SCAN run on T′-La2CuO4 [I4/mmm], +2.4% shear strain between [100] and [001] finished: density of states within about 0.2 eV of the Fermi level = 0.106 states/eV per atom
DFT-PBEsol run on Mn3B [Pnma], lattice fixed to that of Mn3C finished: reflectance at 589 nm = 66.34 %, refractive index at 589 nm = 4.107, extinction coefficient at 589 nm = 4.767, refractive index at 193 nm = 1.083, extinction coefficient at 193 nm = 2.360
DFT-HSE06 run on MgAg2Zn [P4/mmm] finished: volume = 17.2 Å³/atom; vs lab value: MgAg2Zn (Fm-3m): volume 16.78 Å³/atom (diffraction)
r²SCAN+D3(BJ) run on SnTe2 [P63mc] finished: lattice constant a = 4.153 Å, lattice constant c = 12.74 Å, density = 6.526 g/cm³, mean distance to the nearest neighbour = 2.964 Å, shortest distance from Sn to its first shell of neighbours = 2.960 Å, longest distance from Sn to its first shell of neighbours = 2.972 Å
vdW-DF run on Mg2Al2Se3Te2 [P-3m1] finished: energy of formation = -1.03 eV/atom
DFT-r2SCAN run on K4NaLiB2P4 [Cm] finished: mean electron mass = 0.97 m_e
PBEsol+SOC run on USi3 [Pm-3m] finished: density of states within about 0.2 eV of the Fermi level = 0.893 states/eV per atom
DFT-r2SCAN run on ZrNbZn6 [Cmmm], Cmmm ordering finished: energy of formation = -0.24 eV/atom
PET-OMat-S (machine-learned potential) run on Co4P4Se3S [R3] finished: elastic constant C44 = 123.1 GPa, Poisson's ratio (Hill average) = 0.198, longitudinal speed of sound in a polycrystal = 6.753 km/s, transverse speed of sound in a polycrystal = 4.144 km/s, elastic Debye temperature = 561.7 K
DFT-HSE06 run on rock-salt TlCl [Fm-3m], +2% biaxial strain in the (110) plane (remark: without LO-TO splitting) finished: top optical phonon = 61 cm-1; vs lab value: unstrained TlCl (Pm-3m): zone-centre TO phonon 63 cm⁻¹ (infrared reflectivity oscillator fit)
DFT (LDA) run on Co6PtGe4 [P3m1], +3% biaxial strain in the (0001) plane finished: net moment = 0.28 μB/atom
EAM (force field) run on Pt4Co2PdNi [Amm2] finished: volume = 13.4 Å³/atom
DFT-r2SCAN run on MgCdZn4Se6 [P3m1], -1.5% uniaxial deformation along [1-100] finished: calculated smallest direct gap = 1.446 eV
r²SCAN+D3(BJ) run on ZrTaNbMoS8 [Cm] finished: calculated band gap = 0.00 eV
rev-vdW-DF2 run on Pb5Sn3 [P4/mmm] finished: calculated band gap = 0.00 eV
DFT-PBEsol run on V2GaS4 [I41/amd] finished: lattice constant a = 7.010 Å, lattice constant c = 9.964 Å, density = 4.068 g/cm³, mean distance to the nearest neighbour = 2.316 Å, shortest distance from V to its first shell of neighbours = 2.408 Å, longest distance from V to its first shell of neighbours = 2.413 Å